Computed values

With rev-vdW-DF2, we obtain for tetragonal HgO a calculated VBM–CBM gap of 0.00 eV. When HgO (Pnma) is measured, the band gap is 1.9 eV (powder).
With r2SCAN+D4, we obtain for UOCl4 [I4/m] a calculated VBM–CBM gap of 1.64 eV.
Calculations on Ge1 H1 K1 Si1 [P3m1] with G0W0 with spin-orbit coupling yield a calculated VBM–CBM gap of 1.84 eV.
Calculations on Bi1 Cs1 O8 S2 [R-3] with r2SCAN+rVV10 yield a calculated VBM–CBM gap of 5.01 eV.